Simulation summary

hcp lutetium / AM05 / Lu spin magnetic moment m_s: 0.00 μ_B
LuNiSi3 (space group Cmmm, No. 65) / r2SCAN+rVV10 / a-axis length: 3.869 Å / unit cell dimension b: 20.718 Å / length of lattice vector c: 3.870 Å
NbSe3 (space group P21/m) / r²SCAN / K_0: 32 GPa
cesium silver bismuth bromide double perovskite / vdW-DF2 (remark: without LO-TO splitting) / highest optical phonon frequency at Γ: 161 cm-1 [measured: highest zone-centre phonon 175 cm⁻¹ (single crystal, Raman spectroscopy at 532 nm)]
cubic pyrochlore Cd2Re2O7 / r2SCANh / V/N: 12 Å³/atom [measured: volume 12.13 Å³/atom (diffraction)]
BaMn2P2 (space group I4/mmm) / HSE / V/N: 22 Å³/atom [measured: volume 21.29 Å³/atom (diffraction)]
geikielite (MgTiO3) (space group R-3) / PBE+D3 / polycrystalline shear modulus G: 88.7 GPa / Young's modulus of a randomly oriented polycrystal: 227 GPa / Poisson's ratio (polycrystalline average): 0.278 / C11: 325 GPa / C12: 140 GPa / C13: 89.0 GPa
Fe2Mo3O8 (space group P63mc), on the r2SCAN+U structure / HSE / calculated electronic band gap: 1.9 eV [measured: band gap 1.08 eV (300 K, ellipsometry)]
CaGa2O4 (calcium gallate) (space group Pna21, No. 33) / revPBE+D3 / static dielectric constant κ: 13 [measured: CaGa2O4 (phase not stated): static permittivity 10.6 (ceramic, microwave frequency, sintered at 1275 C)]
RuIn3 (space group P42/mnm, No. 136), on the r2SCAN structure / QSGW with the vertex / calculated electronic band gap: 0.3 eV
PbCrO4 (space group P21/c), on the r2SCAN structure / RPA / K_0: 54 GPa [measured: bulk modulus 57 GPa (powder, 295 K, X-ray diffraction in a diamond cell)]
BeTe (space group F-43m) / revTPSS / ΔE_f: -0.4 eV atom⁻¹
Cs2Hg6S7 (space group P42nm, No. 102), on the r2SCAN+rVV10 structure / G0W0 from r2SCAN, plus r2SCAN's shift by spin-orbit coupling / calculated minimum direct energy gap: 1.72 eV [measured: band gap 1.63 eV (tetragonal)]
cubic Laves phase LaPt2 / DFT-LDA / V/N: 19 Å³/atom [measured: volume 19.63 Å³/atom (diffraction)]
rock-salt CaSe (space group Fm-3m) / r2SCAN+D3 / static dielectric constant κ: 11 [measured: static permittivity 7.8]
KEuPSe4 (space group P21/m) / r2SCAN+D4 / a-axis length: 6.834 Å / unit cell dimension b: 6.925 Å / length of lattice vector c: 8.956 Å / crystallographic angle β: 107.60 deg [measured: a = 6.847, b = 6.952, c = 9.044 Å (crystal structure refinement, on the paper's own axes)]
BaZnOS (barium zinc oxysulfide) (space group Cmcm, No. 63) / MS2 / V/N: 19 Å³/atom [measured: volume 19.47 Å³/atom (240 K, diffraction)]
Ru2VGe (space group Fm-3m, No. 225) / vdW-DF-cx / V spin magnetic moment m_s: 0.87 μ_B
YNiAl (space group P-62m, No. 189) / r2SCAN+D3 / a-axis length: 6.975 Å / length of lattice vector c: 3.793 Å [measured: a = 7.045, c = 3.845 Å (hexagonal ZrNiAl type, 300 K, powder XRD)]
NaVSi2O6 pyroxene / r²SCAN / polycrystalline shear modulus G: 75.3 GPa / Young's modulus of a randomly oriented polycrystal: 188 GPa / Poisson's ratio (polycrystalline average): 0.249 / C11: 232 GPa / C12: 93.4 GPa / C13: 54.6 GPa
monoclinic MoO2 (space group P21/c) / optB86b-vdW / a-axis length: 5.551 Å / unit cell dimension b: 4.882 Å / length of lattice vector c: 5.642 Å / crystallographic angle β: 120.12 deg [measured: a = 5.618, b = 4.867, c = 5.637 Å (monoclinic, powder XRD, on the paper's own axes)]
α-niobium dioxide (space group I41/a, No. 88) / revTPSS / polycrystalline shear modulus G: 82.0 GPa / Young's modulus of a randomly oriented polycrystal: 219 GPa / Poisson's ratio (polycrystalline average): 0.337 / C11: 368 GPa / C12: 106 GPa / C13: 176 GPa [measured: shear modulus 97.19 GPa (tetragonal, 296 K, Hill average from single-crystal constants, ultrasonic pulse), Poisson's ratio 0.318 (tetragonal, 298 K, Hill average from single-crystal constants, ultrasonic pulse), C11 433 GPa (295 K, ultrasonic velocities), C12 93 GPa (295 K, ultrasonic velocities), C13 171 GPa (low-temperature phase (distorted rutile), at low temperature)]
alpha-strontium metasilicate / GGA-PBEsol / V/N: 15 Å³/atom [measured: volume 14.92 Å³/atom (293 K, diffraction)]
tetragonal WSi2 (space group I4/mmm) / r²SCAN / V/N: 13 Å³/atom [measured: volume 13.48 Å³/atom (diffraction)]